Computed values

crystal; space group; case; measured; theory; remark; IP [eV]
SnZnSi2O6(001) slab; C2/c; 10.2-Å-thick slab; -; PBEsol; -; 6.2
ordered Cd0.5Zn0.5S(11-20) slab; P3m1; 7.9-Å-thick slab; -; PBEsol; -; 6.2
ZnAs; Pbca; (010) surface, 7.3 Å film; -; PW91; -; 4.9
ScGaAlN3(010) slab; Imm2; 8.8-Å-thick slab; -; optB88-vdW; -; 4.7
ordered In0.4Ga0.4Al0.2P(11-20) slab; R3m; 8.0-Å-thick slab; -; r2SCAN; -; 5.7
rock-salt BaO; Fm-3m; (110) surface, 7.9 Å film; BaO (Fm-3m): ionisation energy = 5 eV (photoemission threshold); PBE; -; 2.7
B2NP(11-20) slab; P3m1; 7.2-Å-thick slab; -; LDA; -; 5.1
YScN2(110) slab; P4/mmm; 11.8-Å-thick slab; -; HSE06; -; 3.8
3R-MoSe2; R3m; atomically thin sheet, 5L; -; PW91; doubtful; 4.7
ordered ZnS0.5Se0.5(11-20) slab; P3m1; 5.8-Å-thick slab; -; BLYP+D3; -; 5.7
rock-salt LiBr(001) slab; -; 16.5-Å-thick slab; -; PBEsol; -; 6.6
PbS; -; (001)-oriented slab, film thickness ~12 Å; -; HSE06@PBE; -; 4.6
Ge2SSe; P21/m; sheet, 3 layers; Ge2SSe (alloy, Pnma): ionisation energy = 5.6 eV (XPS); rev-vdW-DF2; -; 4.9
LiSi2N3; -; (110) film, about 9 Å thick (on the ordered crystal's own axes), with Ag for the outermost Li; -; r2SCAN; -; 4.8
HfO2(100) slab; P42/nmc; 9.0-Å-thick slab; -; r2SCAN; -; 5.3
Sc2CS(11-20) slab; P3m1; 5.7-Å-thick slab; -; WC; -; 3.5
Zn2PBr; -; sheet; -; revPBE+D3(BJ); doubtful; 4.2
ordered Mg0.5Cd0.25Zn0.25O(11-20) slab; P3m1; 8.3-Å-thick slab; -; HSE06; -; 6.6
Al6Te2SSe3; -; Sb_Se center (site 2 of 2) in a sheet, 1/9 substitution; -; HSEsol; -; 5.9
rock-salt RbF; Fm-3m; (001) surface, 14.4 Å film; -; PBE; -; 5.7
ordered GaP0.5As0.5; -; (100)-oriented slab, approximately 8 Å in thickness, {11-20}-oriented in the parent hexagonal frame, antimony in place of the outermost arsenic; -; TPSS; -; 5.2
alpha-quartz SiO2(0001) slab; -; 7.3-Å-thick slab; SiO2 (amorphous): ionisation energy = 9.4 eV; HSE06@PBE; -; 9.9
wurtzite MgO; P63mc; (10-10) surface, 8.6 Å film; MgO (Fm-3m): ionisation energy = 6.7 eV (MIES); r2SCAN; -; 5.7
Rb3BrI2; P4/mmm; (110) surface, 12.1 Å film; -; RPBE+D3; -; 5.0
MnZnBr4; P2/m; atomically thin sheet, 2L; -; HSE06; -; 7.2
HfZrS4; I-4m2; (100) surface, 5.1 Å film; -; PBE; -; 6.3
Si; Ia-3; (001) surface, 10.0 Å film, hydrogen-capped; -; PBE+rVV10L; -; 4.3
Hf3SeS5; -; atomically thin sheet; -; HSE06; -; 6.7
romarchite (SnO); -; atomically thin sheet, 2L; SnO (P4/nmm): ionisation energy = 4.65 eV (film, p-type, measured in air, photoelectron spectroscopy in air); LDA; -; 4.8
GaAs; -; (10-10) film, about 10 Å thick, with Sb for the outermost As; -; PBE; -; 4.0
SnGe3Se2Te2; Cm; (010) surface, 10.3 Å film; -; PBEsol; -; 4.6
ordered Hf0.5Zr0.5O2(010) slab; Pmmn; 5.4-Å-thick slab; -; PBE; -; 4.9